Simulation summary

[rev-vdW-DF2] ordered Hf₀.₅Zr₀.₅S₀.₂₅Se₁.₇₅ (#156), +3% isotropic strain within the (0001) plane: calculated Eg (direct) = 0.909 eV
[r2SCAN] Si₂CSn (#25), at 4.5 GPa: calculated band gap = 0.00 eV
[PBEsol] Cu₃Zr₅ (#123): lowest optical-branch frequency at the BZ center (negative for an imaginary mode) = 62.13 cm^-1, reflectivity R(λ = 589 nm) = 58.86 %, index of refraction at 589 nm = 3.037, extinction coefficient κ (λ = 589 nm) = 3.638, index of refraction at 193 nm = 1.240, extinction coefficient κ (λ = 193 nm) = 2.024
[LAK] SrKSb (#129): formation energy per atom = -0.84 eV/atom
[DSH] alpha-beryllium monoxide, +3.6% shear deformation between [112̄0] and [11̄00]: calculated Eg (direct) = 11.43 eV [experiment: unstrained BeO (P63mc): band gap = 10.6 eV]
[BEEF-vdW] C₃₀H₁₆N₉ (#2): maximum local spin moment = 0.079 μB
[mBEEF] C₆H₂B₂F₂Se₄ (#2) (remark: doubtful): hole conductivity effective mass (directional harmonic mean) = 1.794 m_e
[r2SCAN+rVV10] C₈H₈OSe₂ (#2) (remark: doubtful): CBM effective mass = 4.79 m_e
[r2SCAN+D3(BJ)] Ge₃Cl₈ (#219), at 6 GPa (remark: doubtful): hole conductivity effective mass (directional harmonic mean) = 4.664 m_e
[PBEsol] GaNaCl₃Br (#8), 50% unlike-species pairs, Cm ordering (remark: doubtful: a label or description may not fit the structure that was computed): E − E(P1 ordering) = 0.034 meV per atom
[DD-r2SCANH] AlCuMg₂S₄ (#121): calculated Eg (direct) = 4.046 eV
[PBEsol+DMFT] VTe2 (P-6m2): largest persistent d-electron local moment in the paramagnet = 0.810 μB, max. instantaneous d moment = 2.016 μB, quasiparticle mass renormalisation = 1.853
[DD-RSH-CAM] barium calcium tungsten oxide (#12): calculated band gap = 5.39 eV [experiment: Ba2CaWO6 (I4/m): optical gap = 3.6 eV (at room temperature, from the onset of optical absorption)]
[r2SCAN] Hf5C4O (R-3m): density of electronic states g(E) within roughly 0.2 eV on either side of the Fermi level = 0.267 states/eV per atom, shear modulus (VRH average) = 166.3 GPa, aggregate Young's modulus Y (VRH) = 402.9 GPa, C11 = 477.9 GPa, C12 = 108.1 GPa, C13 = 123.3 GPa
[r2SCAN+rVV10] Mo₄ZrSe₁₀ (#164): formation energy per atom = -0.65 eV/atom
[r2SCAN] Al₄CoRu₃ (#139): density of electronic states g(E) within roughly 0.2 eV on either side of the Fermi level = 0.604 states/eV per atom
[LDA] Zn3Sn3Se5Te (C2/m): density of electronic states g(E) within roughly 0.4 eV on either side of the Fermi level = 0.245 states/eV per atom
[mTASK] GeH₈ (#119), at 1 GPa: calculated band gap = 10.57 eV
[r2SCAN-L] Cu₂TlRbH₄ (#216): hole conductivity effective mass (directional harmonic mean) = 0.457 m_e
[r2SCAN] Cu₃Pt (#25): density of electronic states g(E) within roughly 0.2 eV on either side of the Fermi level = 0.327 states/eV per atom, average Fermi velocity = 6.573 10⁵ m/s
[PET-OMAD-S (machine-learned potential)] Ag₆LaSi₂ (#123): atomic volume = 18.0 A^3/atom
[HSE06] SnIn₂Se (#38) (remark: doubtful): density of electronic states g(E) within roughly 0.4 eV on either side of the Fermi level = 0.263 states/eV per atom
[PBEsol] Cu₂GdGe₂ (#139): density of electronic states g(E) within roughly 0.2 eV on either side of the Fermi level = 0.272 states/eV per atom, spin polarisation of the electronic states near the Fermi level = -11.23 %, maximum local spin moment = 6.783 μB
[r2SCAN+D3(BJ)] TiSnSSe3 (Cm), -1% biaxial strain in the (100) plane: density of electronic states g(E) within roughly 0.2 eV on either side of the Fermi level = 0.214 states/eV per atom, energy relative to the unstrained structure = 1.741 meV per atom, average in-plane stress (σxx + σyy)/2 (tensile > 0) = -1.239 GPa
[r2SCAN] FeBa₃Sb₂O₆ (#164): formation energy per atom = -2.08 eV/atom
[PBEsol] C₂H₈CdI₂N₄S₂ (#14) (remark: doubtful: it includes the strain energy of another functional's geometry): formation energy per atom = -0.39 eV/atom
[r2SCAN+D3(BJ)] C₈H₁₀S₄ (#4): calculated Eg (direct) = 2.209 eV
[SevenNet-0 (machine-learned potential)] InGa5Al2As8 (C2), at 4.5 GPa: atomic volume = 22.8 A^3/atom
[LDA] krypton (#225): median optical transition energy E_med = 12.05 eV
[HSE06] Ag₂MgSiSSe₃ (#8): formation energy per atom = -0.66 eV/atom
[LDA] CaCoNiGe2 (P42/mmc): density of electronic states g(E) within roughly 0.2 eV on either side of the Fermi level = 0.821 states/eV per atom, spin polarisation of the electronic states near the Fermi level = -1.79 %, maximum local spin moment = 0.151 μB
[PBEsol] Sn₂Co₃S₂ (#166), -1% isotropic strain within the (101̄0) plane: atomic volume = 14.8 A^3/atom [experiment: unstrained Sn2Co3S2 (R-3m): volume = 15.54 Å³/atom (diffraction)]